## monoclinic Ba2 C1 Cl2 N2 (space group No. 12), lattice fixed to that of Sr2CN2Cl2
HSE results
computed band gap: 5.39 eV

## antiperovskite Sc3SnC
TM results
computed band gap: 0.00 eV

## rhombohedral C4 Mo3 Ti4 V1 (space group No. 160)
vdW-DF-C09 results
computed band gap: 0.00 eV

## monoclinic zinc hexafluorotitanate (space group No. 12)
r²SCAN results
computed band gap: 4.64 eV

## SnMn2S6 (space group P-3m1), on the lattice of TiMn2S6
r²SCAN+rVV10 results
computed band gap: 0.36 eV

## CaIrO3-type magnesium metagermanate
r²SCAN results
computed band gap: 3.68 eV
experimental value: MgGeO3 (Pbca): optical gap = 5.68 eV (polycrystal, 295 K, diffuse reflectance)

## monoclinic Ge1 Hf1 O8 Zr2 (space group No. 12)
PBE0 results
computed band gap: 4.60 eV

## monoclinic ruthenium tetroxide (space group No. 15)
DD-PBE0 results
computed band gap: 5.55 eV

## MgScZr2C (space group P4/mmm)
HSE results
computed band gap: 0.00 eV

## rhombohedral lanthanum yttrium oxide (space group No. 148)
rVV10 results
computed band gap: 3.79 eV

## BaNi3Ag2 (space group P6/mmm)
r²SCAN results
computed band gap: 0.00 eV

## Zr3Rh2In3 (space group P-62m)
HSE results
computed band gap: 0.00 eV